Formula	Space group	System	Functional	V/N [Å³/atom]	lab value
MgZnCl4	C2/m	+3.6% isotropic strain within the (100) plane	CHGNet 0.3.0+D3(BJ) (machine-learned potential)	23	-
RuNiSi2	P21	+2% [010] uniaxial strain	DFT (r2SCAN)	12	-
HfTiO4	I-4m2	-	MACE-MPA-0 (machine-learned potential)	13	-
3R-CuInO2	-	-	DFT-PBE	14	volume 13.60 Å³/atom (diffraction)
AuC6	P6/mmm	external pressure of 9 GPa	DFT-PBE	11	-
InGa3As2Sb2	P3m1	-	DFT (r2SCAN)	27	-
WMoS3Se	P3m1	-	PBE+D3(BJ)	18	-
NbTi3O8	C2/m	-1% isotropic strain within the (001) plane	GFN1-xTB (tight binding)	9	-
B1 BaS	-	+1% [001] uniaxial strain	DFT-PBE	34	unstrained BaS (Fm-3m): volume 32.58 Å³/atom (diffraction)
vacancy-ordered double perovskite Rb2SnCl6	Fm-3m	-1.5% [110] uniaxial strain	MACE-MPA-0 (machine-learned potential)	31	unstrained Rb2SnCl6 (Fm-3m): volume 28.94 Å³/atom (diffraction)
xenotime YPO4	-	-	DFT (r2SCAN)	12	volume 11.90 Å³/atom (diffraction)
B2 PdLi	-	+2% isotropic strain within the (001) plane	DFT (LDA)	12	unstrained PdLi (Pm-3m): volume 13.19 Å³/atom (diffraction)
Zn8S5Se3	P3m1	+2% isotropic strain within the (0001) plane	DFT-PBEsol	21	-
Al4AsSb3	I-42m	-1.2% biaxial strain in the (001) plane	PET-OMAD-S (machine-learned potential)	27	-
R8 Si	R-3	external pressure of 2.5 GPa	DFT-PBE	18	Si (Fd-3m) at ambient pressure: volume 20.02 Å³/atom (300 K, diffraction)
LaGeGa	I-4m2	-	MACE-MPA-0 (machine-learned potential)	24	-